First-principles data

[HSE06] ellisite (Tl₃AsS₃) (R3m, No. 160): theoretical smallest direct gap = 1.737 eV
[PBE] AuTe₂I (Pmma, No. 51), -2% biaxial strain in the (001) plane (remark: doubtful): density of states within about 0.2 eV of the Fermi level = 0.159 states/eV per atom
[rVV10] Cd2FeClBr5 (P3m1), -1.5% biaxial strain in the (0001) plane: lattice constant a = 3.864 Å, lattice constant c = 18.63 Å, density = 4.933 g/cm³, mean distance to the nearest neighbour = 2.726 Å, shortest distance from Cl to its first shell of neighbours = 2.678 Å, longest distance from Cl to its first shell of neighbours = 2.678 Å
[SCAN] ScCu₂InO₄ (C2/m, No. 12), -4.5% biaxial strain in the (010) plane: theoretical band gap = 1.7 eV
[PET-OMat-S (machine-learned potential)] GaInAsSb (Pmm2, No. 25): volume = 30 Å³ per atom
[PBE+U] Rb₃FeO₃ (C2/m, No. 12): lattice constant a = 7.494 Å, lattice constant b = 11.76 Å, lattice constant c = 6.942 Å, β of the conventional cell = 103.3 °
[SCAN] C11b Cr2Al (I4/mmm), +2% uniaxial strain along [110]: density of states within about 0.2 eV of the Fermi level = 0.778 states/eV per atom, mean Fermi velocity = 3.008 10⁵ m/s
[r2SCAN] HfTi₂SiO₈ (Pmmm, No. 47): longest distance from Ti to its first shell of neighbours = 2.080 Å
[GW (G0W0@PBE)] CuAu-ordered InGaP2 (P-4m2), -1% biaxial strain in the (001) plane: theoretical band gap = 1.4 eV [lab value: unstrained InGaP2 (alloy, F-43m): band gap 1.9 eV (295 K)]
[PET-OMAD-S (machine-learned potential)] Lu₄IrAuAg₂ (R3̄m, No. 166): lowest optical phonon at the zone centre (negative if imaginary) = 50.03 cm⁻¹
[rVV10] AlBP₂ (P6̄m2, No. 187) (remark: doubtful: the gap is so narrow that the bands may be inverted): mean electron effective mass = 0.16 electron masses
[CHGNet 0.3.0 (machine-learned potential)] Cu3In2AlO6 (C2/m), +2% uniaxial strain along [100], other dimensions held: energy relative to the unstrained cell = 4.830 meV/atom, uniaxial stress, positive in tension = 5.835 GPa
[PBE] PbSn₄Se₅ (I4/mmm, No. 139), -1.2% uniaxial strain along [100]: volume = 28 Å³ per atom
[PBEsol] Zn₂SeS (P3m1, No. 156): lowest optical phonon at the zone centre (negative if imaginary) = 45.00 cm⁻¹, mean electronic relative permittivity = 6.638, long-wavelength refractive index (mean over directions) = 2.576
[PBEsol] lanthanum aluminum oxide (P2₁/m, No. 11): hole mass (harmonic mean over directions) = 1.244 m_e
[PBE+D3(BJ)] demicheleite-(Cl) (BiSCl) (Pnma): volume = 25 Å³ per atom [lab value: volume 25.33 Å³/atom (diffraction)]
[LDA] Sn₂Zn₂Se₃Te (P4/mmm, No. 123): bulk modulus = 66 GPa
[PET-MAD-S 1.6 (machine-learned potential)] Sc₂NF₂Br (P6̄m2, No. 187) (remark: without LO-TO splitting): highest zone-center phonon frequency = 646 cm⁻¹
[MACE-MPA-0 (machine-learned potential)] C-type lutetium disilicate, +2% biaxial strain in the (010) plane: volume = 13 Å³ per atom [lab value: unstrained Lu2Si2O7 (C2/m): volume 12.51 Å³/atom (293 K, diffraction)]
[Stillinger-Weber (force field)] Hg₃Zn₅Se₈ (P3m1, No. 156): volume = 25 Å³ per atom
[PBEsol] AgCuNiIn (F-43m): volume = 15 Å³ per atom
[PBEsol] Re3N (P-6m2), +3% biaxial strain in the (11-20) plane: energy relative to the unstrained cell = 54.05 meV/atom, mean in-plane stress, positive in tension = 22.96 GPa
[LAK] L12 Ni3Mn (Pm-3m): net magnetic moment = 1.4 μB per atom [lab value: saturation moment per atom 1.1 μB (Cu3Au type, 0 K, ordered)]
[PET-OMAD-S (machine-learned potential)] Ba₂ZrTiO₆ (Amm2, No. 38), +2% biaxial strain in the (001) plane: volume = 14 Å³ per atom
[PBEsol] ZrSi₂O₆ (C222, No. 21), at 3 GPa: volume = 17 Å³ per atom
[revPBE] Zn5Sn (R32): formation energy = 0.1 eV per atom
[PW91] YFe₅ (P6/mmm, No. 191), -3% biaxial strain in the (0001) plane: net magnetic moment = 1.4 μB per atom
[PBEsol] TeMoO₆, 2D sheet, on the lattice of WMoO6: mean distance to the nearest neighbour = 1.821 Å, height between the outermost atoms = 6.423 Å, mean distance from the Te site to its 5 nearest neighbours = 1.933 Å
[PET-MAD-S 1.6+D3(BJ) (machine-learned potential)] CaZnNI (R3m) (remark: doubtful: the cell is unstable against strain in DFT): elastic constant C11 = 138.1 GPa, elastic constant C12 = 58.23 GPa, elastic constant C13 = 23.08 GPa, elastic constant C33 = 102.9 GPa, elastic constant C44 = -22.64 GPa
[r2SCAN] Al₄AsSb₃ (R3m, No. 160): lowest optical phonon at the zone centre (negative if imaginary) = 46.26 cm⁻¹
[PBEsol] spinel Mn ferrite (Fd3̄m, No. 227): net magnetic moment = 0.7 μB per atom [lab value: saturation moment per atom 0.657 μB (spinel, approximate)]
[PBEsol] Zr₃SiO₈ (P4̄3m, No. 215), +1.2% uniaxial strain along [110] (remark: doubtful): hole mass (harmonic mean over directions) = 2.754 m_e